DFT results

When orthorhombic Al2Ni3Cr (#65) (spins parallel) is calculated with OFR2, the net moment is 0.56 μB per atom.
We ran mBEEF on tetragonal Sc2Pb2O5 (#123) (on the lattice of Ba2Sc2O5) and found that its mean electron mass is 0.30 electron masses.
We ran PET-MAD-S 1.6 (machine-learned potential) on tetragonal SnGe3Pb6 (#119) (+1.5% biaxial strain in the (001) plane) and found that its volume is 35.6 Å³ per atom.
Experiment gives unstrained GeS (Pnma) a smallest direct gap of 1.59 eV (single crystal, 295 K, photoreflectance). When orthorhombic GeS (Pnma) (+5.4% shear strain between [100] and [010]) is calculated with HSE06 hybrid DFT, the computed smallest direct gap is 1.691 eV.
When Sc4Se3Te3 (R-3m) is calculated with r²SCAN+D3(BJ), the hole mass (harmonic mean over directions) is 0.332 m_e.
When cubic Zn3MnSr (#221) is calculated with DFT (PBEsol) (remark: not the ground state), the density of states within about 0.4 eV of the Fermi level is 0.916 states/eV per atom, the shear modulus (Hill average) is 18.23 GPa, the Young's modulus (Hill average) is 48.16 GPa, the highest zone-centre vibration of the computed cell is 320.9 cm⁻¹, the largest spin moment on one atom is 2.512 μB and the Poisson's ratio (Hill average) is 0.321.
We ran B1WC on tetragonal Hg4BeSe5 (#82) (-0.8% biaxial strain in the (100) plane) and found that its computed smallest direct gap is 0.506 eV.
We ran HSE06 hybrid DFT on LaPtPb2Si (I4mm) (-2.4% uniaxial strain along [110]) and found that its computed band gap is 0.00 eV.
We ran SevenNet-l3i5 (machine-learned potential) on Hf3Ta2NbN6 (P3m1) and found that its shear modulus (Hill average) is 130.3 GPa, its Young's modulus (Hill average) is 339.6 GPa, its elastic constant C11 is 460.0 GPa, its elastic constant C12 is 192.9 GPa, its elastic constant C13 is 197.1 GPa and its elastic constant C33 is 501.0 GPa.
We ran r2SCAN meta-GGA on trigonal In2Ag2MgSr (#164) and found that its lattice constant a is 4.758 Å, its lattice constant c is 7.614 Å, its density is 6.200 g/cm³ and its mean distance to the nearest neighbour is 2.936 Å.
In the lab, Al2Te3 (phase not stated) shows a formation enthalpy of -318.8 kJ/mol (298 K). We ran SevenNet-l3i5 (machine-learned potential) on tetragonal Al2Te3 (#109) and found that its energy of formation is -0.45 eV per atom.
When TiTaO4 (P2/c) is calculated with r2SCAN meta-GGA, the energy of formation is -3.17 eV per atom.